{"compound": "2H-tantalum(IV) selenide", "system": "magnesium-for-tantalum substitution (Mg(Ta)), substitution level 1/8", "method": "LDA", "remark": "doubtful: the cells may differ in a second way, such as a distortion that only some of them made, so their differences needn't come from the stated change", "electronic DOS in a window of about ±0.4 eV centered on the Fermi energy [states/eV per atom]": 0.593}
{"compound": "Co1 Fe1 Sb2 Ti2", "space_group": "I-42d, #122", "method": "PBEsol+DMFT", "largest paramagnetic-state d-shell local moment at long times [μB]": 0.967, "largest instantaneous d-electron local moment [μB]": 1.865}
{"compound": "In1 Ir2 W1(110) slab", "space_group": "P4/mmm, #123", "system": "4.0 Å slab", "method": "r2SCAN+SOC", "surface energy per unit area [J m⁻²]": 2.35}
{"compound": "F1 La1 O3 Se1(010) slab", "space_group": "P2_1/m, #11", "system": "14.7 Å slab", "method": "HSE06", "remark": "doubtful: the cells may differ in a second way, such as a distortion that only some of them made, so their differences needn't come from the stated change", "E_vac − E_CBM [eV]": 1.73}
{"compound": "Al3 Cu1 Ge2 Y3(10-10) slab", "space_group": "P-62m, #189", "system": "12.0 Å slab", "method": "HSE06", "workfunction [eV]": 3.03}
{"compound": "1T-platinum(IV) selenide", "space_group": "P-3m1, #164", "system": "bismuth-for-platinum substitution (Bi(Pt)), substitution level 1/9", "method": "LDA", "remark": "doubtful: it includes the strain energy of another functional's geometry", "ΔE_sub [eV]": 1.31}
{"compound": "Cd3 Ga1 In1 O6", "space_group": "R3m, #160", "system": "nitrogen-for-oxygen substitution (N(O)) (site 5 of 6), with 16.7% nitrogen", "method": "TPSS", "total magnetic moment per cell [μB]": 1}
{"compound": "NaBiF6", "space_group": "R-3", "system": "Ba substituting for Na, 1 in 4", "method": "PBEsol", "remark": "doubtful", "total magnetic moment per cell [μB]": 0.399, "largest local magnetic moment (spin contribution) [μB]": 0.023}
{"compound": "BaSnS3", "space_group": "Pnma", "system": "(001) surface, 7.3 Å film", "method": "r²SCAN", "VBM depth below vacuum [eV]": 4.78}
{"compound": "Ba2 Cr1 Nb1 O6", "space_group": "Fm-3m, #225", "method": "PBEsol+DMFT", "remark": "not the ground state", "largest paramagnetic-state d-shell local moment at long times [μB]": 2.905, "largest instantaneous d-electron local moment [μB]": 3.059}
{"compound": "calcium tungsten oxide(010) slab", "space_group": "P2/c, #13", "system": "5.8 Å slab", "method": "HSE06", "avg. NN distance rNN [Å]": 1.865, "film thickness measured between the outermost atomic centers [Å]": 4.625, "minimum atomic pair distance r_min [Å]": 1.747}
{"compound": "N4 Nb1 Ti1 Zr2", "space_group": "P4mm, #99", "system": "neutral nitrogen vacancy (V(N)) (next to 1 Ti and 5 Zr), vs. pure elements, 32 atoms/cell", "method": "r2SCAN+SOC", "formation enthalpy [eV]": 3.58}
{"compound": "Ge2 Si3 Sn1", "space_group": "Pm, #6", "method": "r²SCAN", "cell length a [Å]": 6.977, "b [Å]": 4.031, "unit-cell edge length c [Å]": 9.913}
{"compound": "Mn2Ag2AlS6", "space_group": "C2/m", "method": "r²SCAN", "net magnetic moment μ [Bohr magnetons per atom]": 0.63}
{"compound": "Cu2 In1 Pd2 Sn1(100) slab", "space_group": "I4mm, #107", "system": "3.8 Å slab", "method": "vdW-DF2", "electronic DOS in a window of about ±0.2 eV centered on the Fermi energy [states/eV per atom]": 0.419}
{"compound": "khatyrkite (Al2Cu)", "system": "nickel-for-aluminum substitution (Ni(Al)), with 25% nickel", "method": "LDA", "electronic DOS in a window of about ±0.4 eV centered on the Fermi energy [states/eV per atom]": 0.406}
{"compound": "Rh1 V7", "space_group": "I4/mmm, #139", "method": "r²SCAN", "formation enthalpy [eV atom⁻¹]": -0.22}
{"compound": "CaRuGa2", "space_group": "Pnma", "method": "r²SCAN", "formation enthalpy [eV atom⁻¹]": -0.49}
{"compound": "Ag2TeS3", "space_group": "Cc", "expt.": "volume 22.90 Å³/atom (diffraction)", "method": "r²SCAN", "volume [Å³/atom]": 23.6}
{"compound": "Cd5 Se2 Te6 Zn3", "space_group": "R3m, #160", "system": "neutral tellurium vacancy (V(Te)) (site 1 of 6), vs. pure elements, 48 atoms/cell", "method": "PET-OMat-S (machine-learned potential)", "formation enthalpy [eV]": 2.16}
{"compound": "Ca2NbN3", "space_group": "C2/c", "system": "(001) surface, 10.5 Å film", "method": "vdW-DF3-opt2", "E_vac − E_CBM [eV]": 2.27}
{"compound": "N1 O2 Ti6", "space_group": "P-31m, #162", "system": "neutral oxygen self-interstitial (O(i)), vs. pure elements, 27 atoms/cell", "method": "HSE06", "remark": "doubtful: it includes the strain energy of another functional's geometry", "formation enthalpy [eV]": -4.71}
{"compound": "Co1 Fe8 Pd1 Pt6", "space_group": "P-1, #2", "method": "HSE06", "calculated band gap [eV]": 0.00}
{"compound": "Co1 Rh1", "space_group": "I4_1/amd, #141", "method": "PBEsol", "aggregate compressional wave velocity VP [km/s]": 5.901, "transverse acoustic velocity vT in polycrystalline form [km/s]": 3.305, "θD^el [K]": 477.9}
{"compound": "Ga2 Mn2 Si1(0001) slab", "space_group": "P-3m1, #164", "system": "10.0 Å slab", "method": "HSE06", "remark": "doubtful", "workfunction [eV]": 4.93}
{"compound": "Cu2 Mg1 S2 Se2 Si1", "space_group": "Fmm2, #42", "method": "optPBE-vdW", "harmonic average of the effective mass of holes over crystal directions [m₀]": 0.506, "isotropic shear modulus μ (Hill approximation) [GPa]": 25.57, "VRH Young's modulus [GPa]": 67.65, "Poisson's ratio (Hill)": 0.323, "aggregate compressional wave velocity VP [km/s]": 4.960, "transverse acoustic velocity vT in polycrystalline form [km/s]": 2.538}
{"compound": "Al5 Ga1 In2 P6 Sb2", "space_group": "Pm, #6", "method": "PET-OMAD-S (machine-learned potential)", "volume [Å³/atom]": 23.5}
{"compound": "Cr3 Te8 Ti1", "space_group": "R-3m, #166", "method": "HSE06", "largest local magnetic moment (spin contribution) [μB]": 3.232}
{"compound": "Al1 Hf1 In1 Zr1", "space_group": "P4mm, #99", "system": "iron-for-aluminum substitution (Fe(Al)), substitution level 1/8", "method": "r²SCAN", "remark": "doubtful", "total magnetic moment per cell [μB]": 0.157}
{"compound": "Al2 As3 Ga3 N2", "space_group": "R3m, #160", "method": "PBEsol", "calculated band gap [eV]": 0.00}
{"compound": "Br5 Sn2 Tl1", "space_group": "Fmmm, #69", "system": "antimony-for-tin substitution (Sb(Sn)), substitution level 1/8", "method": "vdW-DF3-opt1", "remark": "doubtful: it includes the strain energy of another functional's geometry", "ΔE_sub [eV]": 1.79}
{"compound": "Hf6 P1 Si2", "space_group": "P31m, #157", "system": "neutral silicon-on-phosphorus antisite defect (Si(P)), vs. pure elements, 54 atoms/cell", "method": "r²SCAN", "formation enthalpy [eV]": 1.11}